At the a learned potential, Reuss's bound at 300 K, on a structure that the potential relaxed and DFT didn't level, spinel ZnGa2O4 in Fd-3m shows a Reuss bulk modulus at 300 K from a machine-learning interatomic potential of 196.6 GPa. Measurements on it find a bulk modulus of 233 GPa (spinel).
At the a learned potential, Reuss's bound at 300 K, on a structure that the potential relaxed and DFT didn't level, hexagonal CdTe in P6$_3$mc, No. 186 shows a Reuss bulk modulus at 300 K from a machine-learning interatomic potential of 44.4 GPa. In the lab, CdTe (zincblende, F-43m) shows a bulk modulus of 42 GPa (powder, high-pressure XRD).
At the a learned potential, Reuss's bound at 300 K, on a structure that the potential relaxed and DFT didn't level, Mo$_2$SbS$_2$ in P2$_1$/m, No. 11 shows a Reuss bulk modulus at 300 K from a machine-learning interatomic potential of 92.5 GPa.